DFT results

Formula, Symmetry, Case, Functional, Remark, Result, measured
CeIrAsN, P4/nmm, -, DFT-r2SCAN, -, E_f -1.16 eV per atom, -
Ti2ReOs, #225, (331) slab, r2SCAN+rVV10, -, vacuum work function 4.42 eV, -
chromium dinitride, #194, H interstitial (H_i), DFT-r2SCAN, -, Eb of one added H atom -2.33 eV; partial atomic volume of a single added H atom 4.5 Å3; ΔM_tot of the cell on adding one H atom 1 μB, -
La2Zn17, #166, -, DFT-r2SCAN, -, bulk modulus B0 88 GPa, -
Fe3Sn7, #229, -, DFT-r2SCAN, -, density ρ 7.90 g/cm^3; energy above the convex hull of competing phases 228 meV atom⁻¹; E_coh 3.45 eV per atom; density of states at the Fermi level 0.62 per eV per atom, -
BaPb2Cl6, P-31m, -, r2SCAN+rVV10, -, E_f -1.88 eV per atom, -
Zr3AsTe3, P21/m, -, DFT-PBEsol, -, atomic volume 24.9 A^3/atom, -
Mg4AgIn7, C2/m, -, r2SCAN+rVV10, -, atomic volume 22.5 A^3/atom, -
Ta4AlC3, #194, H interstitial (H_i), DFT-PBEsol, -, Eb of one added H atom -0.47 eV; partial atomic volume of a single added H atom 0.8 Å3; ΔM_tot of the cell on adding one H atom 0.00 μB, -
CsCl-type SmRh, -, (210) slab, DFT-r2SCAN, -, vacuum work function 2.89 eV, -
BaCaTi2O6, #123, -, "HSE06 with spin-orbit coupling where it matters, over all directions", -, average electron effective mass 0.70 mₑ, -
Cu3NiO6, P2/m, -, DFT-r2SCAN, -, density ρ 6.08 g/cm^3; energy above the convex hull of competing phases 84 meV atom⁻¹; E_coh 4.00 eV per atom; density of states at the Fermi level 0.05 per eV per atom, -
triclinic CaGe2O5, -, start: r²SCAN, GW (G₀W₀@r2SCAN), -, calculated Eg 5.47 eV, -
β-zirconium monosilicide, #63, dilute Pt solute, DFT-r2SCAN, -, E_sol(Pt) -1.46 eV; dissolution energy of platinum at saturation 0.29 eV; Pt impurity relaxation volume Ω_rel 6.8 Å3; solute–vacancy binding energy of platinum -0.48 eV, -
CsGaP, #71, -, r2SCAN+rVV10, -, elongation of the equilibrium morphology 1.14; particle flatness (Wulff model) 1.47; Wulff area fraction of the main facet family 42 %; average surface energy of the equilibrium crystal shape 0.38 J m-2; E_form (5 nm NP) -0.395 eV per atom; sphericity (Wulff construction) 0.895, -
Nb2Ge, I4/mcm, -, DFT-r2SCAN, -, shear modulus G 94 GPa; elastic modulus 242 GPa, -
Ca7MgV8O16, #12, -, DFT-r2SCAN, -, calculated Eg 1.83 eV, -
ZnGa2TiN4, #121, -, r2SCAN+rVV10, -, density ρ 5.53 g/cm^3; energy above the convex hull of competing phases 41 meV atom⁻¹; E_coh 4.85 eV per atom, -
La2SF4, #166, -, "r2SCAN+U, at the ground state's structure", -, estimated depth of the Ce³⁺ 5d level below the conduction band edge -0.04 eV, -
DyHCl2, #194, -, DFT-HSE06, 4f levels left out, calculated minimum direct energy gap 5.38 eV; calculated fundamental gap including spin–orbit effects 5.33 eV, -
Tm5In3, P63/mcm, (10-10) surface, DFT-r2SCAN, -, E_surf 1.17 J m-2, -
Bi8In3Nb4MoO28, #1, (-111) slab, DFT-r2SCAN, perhaps lowered by a distortion, E_surf 0.73 J m-2, -
hematite (diiron trioxide), -, "(0001) slab, on: cation", r2SCAN+U, -, cation-site CO adsorption energy -0.63 eV; cation-site H2O adsorption energy -1.13 eV; relative energy of adsorption ΔEad(CO) − ΔEad(H2O) at a surface metal or metalloid ion 0.50 eV, -
double perovskite Ba2LuSbO6, -, (100) slab, "HSE06, as a correction to r2SCAN+rVV10", from the mean of two faces 1.5 eV apart, ionization energy (HSE06) 5.73 eV; electron affinity χ calculated with HSE06 0.27 eV, -
barium zirconium oxide, #140, (001) slab, DFT-r2SCAN, -, E_surf 1.17 J m-2, -
Tl2ZnGeTe4, #121, -, r2SCAN+rVV10, -, shear modulus G 16 GPa; elastic modulus 40 GPa, -
Dy5Si2BO13, #6, -, DFT-HSE06, 4f levels left out, calculated minimum direct energy gap 6.28 eV; calculated fundamental gap including spin–orbit effects 6.24 eV, -
Nb8Mn, #139, -, DFT-r2SCAN, -, density ρ 8.41 g/cm^3; energy above the convex hull of competing phases 25 meV atom⁻¹; E_coh 6.06 eV per atom; density of states at the Fermi level 1.13 per eV per atom, -
α-lithium boronitride, -, -, DFT-r2SCAN, -, E_f -0.96 eV per atom, formation enthalpy -534.5 kJ/mol (high-temperature oxide melt drop solution calorimetry)
BaSr4O5, #87, -, DFT-HSE06, -, calculated minimum direct energy gap 4.08 eV, -
K2NiF4-type dibarium stannate, -, -, r2SCAN+rVV10, -, atomic volume 16.3 A^3/atom, volume 16.17 Å³/atom (diffraction)
K3BrCl2, #164, -, "TDDFT on the F centre (PBE0, in an embedded cluster)", -, "mean F-center absorption energy (TDDFT) 2.39 eV; F-centre excitation energy (lowest band component, TD-DFT) 2.24 eV; splitting of the F-center band components at the TD-DFT level 0.23 eV", -